First-principles data

compound  space group  theory  enthalpy of formation [eV per atom]  observed
Na₂O₂  I4₁/acd  r2SCAN meta-GGA  -1.18  Na2O2 (hexagonal, P-62m): formation enthalpy = -513.2 kJ/mol, or -1.33 eV/atom (298 K)
X1-Er₂SiO₅  -  r2SCAN meta-GGA  -3.69  -
LaSb₃S₆  P2₁/m  r²SCAN+rVV10  -0.87  -
MoTe₂  P-62c  r2SCAN meta-GGA  -0.29  MoTe2 (P21/m): formation enthalpy = -84 kJ/mol (powder, 298.15 K, quoted from O'Hare and Hope)
Ti₆SiN₄  Cmcm  r2SCAN meta-GGA  -1.62  -
Sc₂GeTe  P4/nmm  r2SCAN meta-GGA  -1.09  -
NbRe2Al  Fm-3m  r2SCAN meta-GGA  -0.23  -
Mn₂ScTaO₆  P1  r²SCAN+U  -2.94  -
MoSiSb  P4/nmm  r2SCAN meta-GGA  -0.11  -
Zn2Sn3Sb2O13  P-1  r2SCAN meta-GGA  -1.69  -
PbGd₈O₁₃  C2/m  r2SCAN meta-GGA  -3.46  -
BaTe  P6₃/mmc  r²SCAN+rVV10  -2.07  BaTe (Fm-3m): formation enthalpy = -64.4 kcal/mol, or -1.4 eV/atom (298 K)